First-principles data

optB88-vdW gives SrZn2InGa (I4mm) a density of states N(E) averaged over approximately EF ± 0.2 eV of 0.353 states/eV per atom.
PET-OMat-S (machine-learned potential) predicts that ZrTa2Mo (P4/mmm) has an atomic volume of 18.8 Å^3/atom.
GGA-PBEsol gives Ba3InO (Pm-3m) (+3% biaxial strain in the (001) plane, other dimensions held) a ρ0λ along c of 16.80 10⁻¹⁶ Ω m² and a mean in-plane stress σ∥ (positive = tensile) of 2.034 GPa.
GGA-PBEsol predicts that Mg2PH (R-3m) has a K0 of 47 GPa.
DD-RSH-CAM gives BeAgVO4 (I-4) a calculated minimum direct energy gap of 5.230 eV.
GGA-PBEsol predicts that Ba2NF (R-3m) (P = 2 GPa) (remark: without LO-TO splitting) has a highest Γ-point phonon frequency of 398 1/cm.
SevenNet-l3i5 (machine-learned potential) predicts that YCuSi (P-6m2) has an atomic volume of 19.0 Å^3/atom. Experiment gives YCuSi (P63/mmc) a volume of 18.49 Å³/atom (diffraction).
GGA-PBEsol predicts that Cs2KOI (P4/mmm) has a lowest optical-branch frequency at the BZ center (negative for an imaginary mode) of 13.94 1/cm.
r²SCAN+D3(BJ) predicts that H (Pa-3) (remark: doubtful: two programs disagree under rVV10) has an atomic volume of 12.2 Å^3/atom.
HISS predicts that Cu2ZnBr4 (P-42m) has a me* of 0.28 m_0.
HSE06 hybrid DFT gives LaInGe (C2/m) (remark: doubtful: it includes the strain energy of another functional's geometry) a ΔHf of -0.68 eV per atom.
HSE06 hybrid DFT gives Ti3Cu4Si2 (P-62m) (in the Ti3Cu4Ge2 lattice) a calculated VBM–CBM gap of 0.00 eV.
HSE06 hybrid DFT gives ScHfIrAg (F-43m) an atomic volume of 18.3 Å^3/atom.
GGA-PBEsol predicts that rock-salt ZrN (Fm-3m) (-3% biaxial strain in the (111) plane) has a ρph(300 K) in the ab plane of 9.983 micro-ohm cm, a phonon-limited electrical resistivity ρc at 300 K of 10.81 micro-ohm cm, a λep of 0.633 and an electronic mean free path at T = 300 K of 7.084 nm. In the lab, unstrained ZrN (Fm-3m) shows a resistivity of 14 μΩ cm (298 K) and an electron–phonon coupling constant of 0.6266 (by McMillan's formula). In the lab, unstrained ZrN (cubic, Fm-3m) shows a resistivity of 21.1 μΩ cm.
GGA-PBEsol predicts that GeO2 (C2/m) has a mean electronic dielectric constant ε∞ of 4.215 and a long-wavelength refractive index n∞ averaged over polarisation directions of 2.053. Experimentally, GeO2 (P42/mnm) has an electronic permittivity of 4.1 (in the basal plane). Experimentally, GeO2 (amorphous) has a refractive index of 1.607 (at 589 nm).
DFT-LDA predicts that KMg3ZnPAs2 (Pmm2) (remark: doubtful) has a directionally averaged hole effective mass (harmonic mean) of 0.542 m_0.
GGA-PBEsol predicts that ZrTa3C4 (Cmmm) has a calculated VBM–CBM gap of 0.00 eV.
GGA-PBEsol predicts that D022 VPt3 (I4/mmm) (+1% equibiaxial strain in (100)) has a net magnetization of 0.13 Bohr magnetons per atom. When unstrained VPt3 (I4/mmm) is measured, the saturation moment per atom is 0.025 μB (4.2 K, high-field magnetization to 150 kOe).
MACE-MPA-0 (machine-learned potential) predicts that YLu3O8 (Cm) has an isotropic aggregate VS of 2.792 km s⁻¹ and a θD from elastic constants of 401.7 K.
GGA-PBEsol gives BiAsOS2 (Ima2) a ΔHf of -0.42 eV per atom.
SevenNet-l3i5 (machine-learned potential) predicts that VPbO2 (R-3m) (+2% strain applied along the [11-20] axis) (remark: without LO-TO splitting) has a highest Γ-point phonon frequency of 478 1/cm.
HSE06 hybrid DFT predicts that Zr3W (Pm-3n) has an atomic volume of 20.6 Å^3/atom.
r2SCAN meta-GGA predicts that K2CoF2Br2 (C2/m) (+1% biaxial strain in the (001) plane) (remark: doubtful: two programs disagree under PBEsol) has a calculated VBM–CBM gap of 1.66 eV.
GGA-PBEsol predicts that VCrIr3Mn3 (P-6m2) (-2% strain applied along the [11-20] axis) has a calculated VBM–CBM gap of 0.00 eV.
DFT-LDA gives PtRhIn2 (P4/mmm) (remark: doubtful) an average electron speed at the Fermi level of 6.031 10⁵ m/s.
HSE12s gives AuSnSb (P3m1) a density of states N(E) averaged over approximately EF ± 0.2 eV of 0.386 states/eV per atom and an average electron speed at the Fermi level of 12.50 10⁵ m/s.
SCAN predicts that ilmenite-type NaMnCl3 has a calculated VBM–CBM gap of 3.45 eV.
PET-OMAD-S (machine-learned potential) predicts that SrCa4CdS6 (C2/m) (remark: without LO-TO splitting) has a highest Γ-point phonon frequency of 266 1/cm.
rVV10 predicts that PtNiO4 (P2/m) has a GH of 47.60 GPa, a Hill Young's modulus EH of 119.5 GPa and a Poisson's ratio (Voigt–Reuss–Hill average) of 0.256.
rMS-RPBEl predicts that HfZrZnIn (I4/mmm) (at 10 GPa) has an atomic volume of 18.2 Å^3/atom.
r2SCAN meta-GGA predicts that Ga7PAs6 (R3m) has a ΔHf of -0.46 eV per atom.
DFT-LDA predicts that BeCdZn4S2TeSe3 (P1) has a me* of 0.12 m_0.